Calculated properties

When ZrTi3Co2Ni2Ge4 (space group Pm) (at 6 GPa) is calculated with HSE06, the calculated band gap is 0.00 eV.
We ran HSE06 on Gd₂S₂Te (space group #164) and found that its calculated band gap is 2.12 eV.
We ran HSE06 on V4CuAgGa2 (space group Pm) and found that its calculated band gap is 0.00 eV.
When M'-type yttrium tantalate (+1.2% shear strain between [100] and [010]) is calculated with HSE06, the calculated band gap is 5.76 eV. Experimentally, YTaO4 (P2/c) has an optical gap of 5.1 eV (at an unstated temperature, from absorption and luminescence, on a powder).
We ran GW (G0W0 from HSE06) on CdTiSi₂O₇ (space group #5) (on the lattice of CdZrSi2O7) and found that its calculated band gap is 5.16 eV.
When the Zn-Ga-Al-In compound Zn₂Ga₃AlIn₂ (space group #71) is calculated with LDA, the calculated band gap is 0.00 eV.
When C₇H₅Br₂NO₂ (space group #2) (at 4.5 GPa) is calculated with B3LYP, the calculated band gap is 3.90 eV.
We ran HSE06+D3 on Rn (space group #194) and found that its calculated band gap is 6.07 eV.
When LiSc₂OsO₆ (lithium scandium osmium oxide) (space group #14) is calculated with HSE06, the calculated band gap is 1.90 eV.
We ran r2SCAN on CdSeO4 (space group Pmn21) (on the lattice of CdSO4) and found that its calculated band gap is 2.90 eV.
We ran HSE06@PBE on cesium iodate (space group #160) (-2.4% biaxial strain in the (0001) plane) and found that its calculated band gap is 3.92 eV. Measurements on unstrained CsIO3 (R3m) find a band gap of 4.2 eV (powder).
When P2-NaCoO2 (space group P63/mmc) (+3% shear strain between [1-100] and [0001]) is calculated with B3PW91, the calculated band gap is 4.04 eV.
When La₂S₂Te (space group #139) is calculated with PBEsol, the calculated band gap is 1.07 eV.
When GeIBr (space group C2/m) is calculated with rev-vdW-DF2, the calculated band gap is 1.93 eV.
We ran vdW-DF-cx on Ba4AsS3 (space group Pm-3m) (+3.6% biaxial strain in the (111) plane, other dimensions held) and found that its calculated band gap is 0.00 eV.
When Tl4F3Br (space group Pmmm) is calculated with PBEsol0, the calculated band gap is 3.06 eV.
When Ni2GeS4 (space group Fd-3m) (-3% biaxial strain in the (001) plane) is calculated with optB88-vdW, the calculated band gap is 0.00 eV.
When triclinic magnesium pyrovanadate is calculated with M06-SX, the calculated band gap is 5.23 eV.
We ran AM05 on Y₂RuZnC (yttrium ruthenium zinc carbide) (space group #123) (+2% biaxial strain in the (100) plane) and found that its calculated band gap is 0.00 eV.
We ran rVV10 on As2Ge3S3Te3 (space group R3m) and found that its calculated band gap is 0.00 eV.
We ran r2SCAN+rVV10 on C₆H₁₂N₂Te₄ (space group #2) and found that its calculated band gap is 0.92 eV.
When Hg₄MgSe₂Te₃ (space group #160) is calculated with HSE06, the calculated band gap is 0.00 eV.
We ran LC-ωPBE on Mg₃HgS₄ (magnesium mercury sulfide) (space group #215) and found that its calculated band gap is 8.03 eV.
When strontium thioaluminate (space group #97) is calculated with MVS, the calculated band gap is 4.66 eV.
When Cu₂HgTiS₄ (copper mercury titanium sulfide) (space group #121) (+1.5% uniaxial strain along [100]) is calculated with PBE0, the calculated band gap is 1.96 eV.
We ran LDA on SnZrO₃ (tin zirconium oxide) (space group #99) (+1% uniaxial strain along [110]) and found that its calculated band gap is 1.32 eV.
We ran r2SCAN on InAl₅PAs₅ (space group #25) and found that its calculated band gap is 1.64 eV.
When the Ca-Cu-Ga compound CaCu₂Ga (space group #166) (on the lattice of CaCu2Al) is calculated with r2SCAN, the calculated band gap is 0.00 eV.
We ran r2SCAN+rVV10 on nickel diselenide (space group #12) (+1.2% biaxial strain in the (001) plane) and found that its calculated band gap is 0.00 eV.
We ran HSE06 on FeHgO (iron mercury oxide) (space group #12) (spins ferromagnetic) and found that its calculated band gap is 0.00 eV.
When the Co-Cu-Al compound Co₃CuAl₄ (space group #123) (+2.4% uniaxial strain along [100]) is calculated with PBEsol, the calculated band gap is 0.00 eV.
When Ca₂SnGeO₆ (space group #87) (on the lattice of Ca2TiGeO6) is calculated with LDA, the calculated band gap is 3.25 eV.